DFT results

GGA-PBEsol predicts that Hf2Pd in I4/mmm has a lowest optical phonon at the zone centre (negative if imaginary) of 116.3 cm⁻¹, a resistivity from phonons at 300 K (in the basal plane) of 14.91 μΩ cm, a resistivity from phonons at 300 K (along c) of 16.90 μΩ cm, an electron-phonon coupling constant λ of 0.325 and an electrons' mean free path at 300 K of 8.913 nm. When Li (P63/mmc) is measured, the Debye temperature is 355 K (hcp, calorimetric, low-temperature limit). When Li (Im-3m) is measured, the transverse speed of sound is 2820 m/s (at 12 MHz). When Li (bcc, Im-3m) is measured, the Poisson's ratio is 0.362 (298 K, annealed). GGA-PBEsol gives hexagonal close-packed Li (remark: doubtful) a Poisson's ratio (Hill average) of 0.353, a transverse speed of sound in a polycrystal of 2.794 km/s and an elastic Debye temperature of 344.4 K. r²SCAN predicts that NaNCO in R3m (+2.4% biaxial strain in the (0001) plane, other dimensions held) has a mean distance to the nearest neighbour of 1.513 Å, a shortest distance from N to its first shell of neighbours of 1.188 Å and a longest distance from N to its first shell of neighbours of 1.188 Å. In the lab, unstrained SnO2 (P42/mnm) shows an electron mass of 0.3 m_e (density-of-states). TPSS predicts that rutile SnO2 (-0.75% biaxial strain in the (001) plane) has a mean electron effective mass of 0.18 electron masses. Experiment gives KTaO3 (Pm-3m) at ambient pressure a smallest direct gap of 4.35 eV (single crystal, spectroscopic ellipsometry). TASK predicts that cubic KTaO3 (at 6 GPa) has a theoretical smallest direct gap of 3.872 eV. rev-vdW-DF2 predicts that Sr2H2BrCl in P4mm has a theoretical band gap of 4.4 eV. optB88-vdW gives NbRu3Al2 in P-3m1 a density of states within about 0.2 eV of the Fermi level of 0.474 states/eV per atom. In the lab, AlSb (F-43m) shows a Poisson's ratio of 0.268 (isotropic average of measured elastic constants), a Knoop hardness of 4 GPa and a longitudinal speed of sound of 4.91 km/s. GGA-PBEsol gives wurtzite AlSb in P63mc an elastic constant C13 of 27.30 GPa, an elastic constant C33 of 110.0 GPa, an elastic constant C44 of 22.56 GPa, a Poisson's ratio (Hill average) of 0.278, a Vickers hardness (empirical estimate) of 4.231 GPa and a longitudinal speed of sound in a polycrystal of 4.653 km/s. When unstrained BAs (F-43m) is measured, the volume is 13.63 Å³/atom (diffraction). GGA-PBEsol gives zinc blende BAs (+1.5% uniaxial strain along [111]) a volume of 14 Å³ per atom. In experiments on GaP (F-43m), the hole mass is 0.5 m_e (298 K). GGA-PBE gives GaP a hole mass (harmonic mean over directions) of 0.214 m_e. As measured, YPd2Si2 (I4/mmm) has a band gap of 0 eV (a metal, no gap). vdW-DF-cx predicts that YPd2Si2 in I4/mmm has a theoretical band gap of 0.0 eV. Measurements on GaAs (F-43m) at ambient pressure find a shear modulus of 46.6 GPa, a Young's modulus of 117 GPa and a C11 of 119 GPa (300 K). Measurements on GaAs (zincblende, F-43m) at ambient pressure find a C12 of 53.8 GPa (300 K, recommended value) and a C44 of 59.4 GPa (single crystal, pure). GGA-PBEsol predicts that GaAs (at 8 GPa) has a shear modulus (Hill average) of 45.46 GPa, a Young's modulus (Hill average) of 119.2 GPa, an elastic constant C11 of 144.9 GPa, an elastic constant C12 of 85.15 GPa and an elastic constant C44 of 60.25 GPa. PET-OMat-S (machine-learned potential) gives BeZnS2 in P63mc a formation energy of -0.9 eV per atom. As measured, CeO2 (Fm-3m) at ambient pressure has a volume of 13.19 Å³/atom (295 K, diffraction). MS2 gives cubic CeO2 (at 2 GPa) a volume of 13 Å³ per atom. MACE-MPA-0+D3(BJ) (machine-learned potential) gives B2PSb in R3m (+3% biaxial strain in the (0001) plane) an energy relative to the unstrained cell of 17.23 meV/atom and a mean in-plane stress, positive in tension of 6.165 GPa. Experiment gives YP (Fm-3m) a volume of 22.69 Å³/atom (diffraction). SevenNet-0 (machine-learned potential) predicts that YP in Fm-3m has a volume of 23 Å³ per atom.